Calculations on tetragonal LiScO2 (I4_1/amd) with hybrid DFT (HSE06) yield a volume per atom of 10.1 Å³/atom. With DFT-PBEsol, we obtain for tetragonal U3Si (I4/mmm) a volume per atom of 18.4 Å³/atom. When U3Si (Pm-3m) is measured, the volume is 20.52 Å³/atom (diffraction). Calculations on trigonal GaSi5 (P-3m1) with DFT (r2SCAN) yield a volume per atom of 20.1 Å³/atom. With r2SCAN+U+rVV10, we obtain for FeWCl5 (Ama2) a volume per atom of 25.9 Å³/atom. In the lab, FeWCl5 (C2/c) shows a volume of 22.21 Å³/atom (298 K, diffraction).